First-principles data

β-Ag8SnSe6 was studied in BEEF-vdW, where its formation energy per atom equals -0.16 eV per atom. Experimentally, it has a formation enthalpy of -320.4 kJ/mol (EMF with Ag4RbI5 solid electrolyte).